Calculated properties

According to GGA-PBEsol, IrLi3N (space group Pm-3m) has a volume per atom of 11 Å³ per atom. At the r²SCAN level, K3MoBr6 (space group Fm-3m) (remark: doubtful) shows a me* of 1.71 mₑ. According to MACE-MPA-0 (machine-learned potential), an ultrathin sheet of NbSe2 (remark: without LO-TO splitting) has a maximum zone-center phonon frequency (no LO-TO splitting) of 288 cm-1. When unstrained NiSi (Pnma) is measured, the volume is 12.10 Å³/atom (diffraction). According to GGA-PBE, NiSi (space group Pmmn) (-2.4% uniaxial strain along [010]) has a volume per atom of 12 Å³ per atom. According to MACE-MPA-0 (machine-learned potential), InAl2P3 (space group P3m1) (+1% uniaxial strain along [1-100]) has an elastic strain energy of 0.753 meV/atom and a uniaxial stress (+ tensile, − compressive) of 1.074 GPa. According to SCAN, ordered SnZr0.5Ti0.5O3 (space group P4mm) (remark: doubtful: it includes the strain energy of another functional's geometry) has an energy relative to the Amm2 phase of -12.04 meV/atom. At the r²SCAN level, Sr4Y2Ni2O9 (space group Fmmm) shows a max. atomic spin moment ms of 1.420 Bohr magnetons. At the HSE level, GeSi7 (space group Amm2) (on the lattice of SnSi7) shows a theoretical VBM–CBM gap of 1.2 eV. At the TPSS level, HfNbGe2Si2 (space group C2) (+1% uniaxial strain along [010]) shows a DOS near EF (about ±0.2 eV) of 0.291 states/eV per atom. At the PET-OMAD-S (machine-learned potential) level, a sheet of V2O5 (-1.5% uniaxial strain along a shortest lattice vector) shows an elastic strain energy of 1.371 meV/atom and a uniaxial stress (tension positive) of -0.994 N/m. According to PET-OMAD-S (machine-learned potential), Mg5ZnTe6 (space group P31m) (remark: without LO-TO splitting) has a maximum zone-center phonon frequency (no LO-TO splitting) of 256 cm-1. At the GGA-PBEsol level, TiO2 (space group Pbcn) (on the lattice of GeO2) shows a mean NN distance of 1.831 Å and a mean distance between the titanium site and the 6 closest atoms of 1.911 Å.